r²SCAN run on trigonal ordered InAs0.75Sb0.25 (P3m1) (remark: doubtful; metallic, and in good metals electrons carry most of the heat; the lattice part leaves out scattering by electrons, so may be too high) finished: lattice thermal conductivity along the c axis at 300 K = 11.55 W/(m K)
HSE06 run on rhombohedral B7As2Sb5 (R3m) finished: volume = 17 Å³ per atom
r2SCAN+SOC run on rhombohedral Al3WHf2 (R-3m) finished: volume = 17 Å³ per atom
rVV10 run on monoclinic hafnium trisulphide (HfS3) (P21/m), +1% [100] uniaxial strain (remark: without LO-TO splitting) finished: highest zone-center phonon = 492 cm⁻¹; vs experiment: unstrained HfS3 (P21/m): highest zone-centre phonon 524 cm⁻¹ (298 K, Ag mode, Raman)
PBEsol run on monoclinic NbScS4 (C2/m) (remark: doubtful) finished: mean electronic relative permittivity = 12.49, long-wavelength refractive index (mean over directions) = 3.534
vdW-DF3-opt1 run on orthorhombic chromium tetraboride (CrB4) (Immm), biaxially strained by -0.8% in the (001) plane finished: volume = 7 Å³ per atom; vs experiment: unstrained CrB4 (Immm): volume 7.45 Å³/atom (diffraction)
EAM (force field) run on cubic Au7Pd (Fm-3m) finished: longitudinal speed of sound in a polycrystal = 3.382 km/s, transverse speed of sound in a polycrystal = 1.284 km/s, elastic Debye temperature = 169.7 K
r²SCAN run on tetragonal ordered Mg0.5Zn0.5Te (P-4m2), m/n superlattice, m = 1, n = 1 finished: mean lattice thermal conductivity at 300 K = 12.29 W/(m K), lattice thermal conductivity across the c axis at 300 K = 13.04 W/(m K), lattice thermal conductivity along the c axis at 300 K = 10.79 W/(m K), mean lattice thermal conductivity at 300 K with a single isotope of each element = 12.82 W/(m K)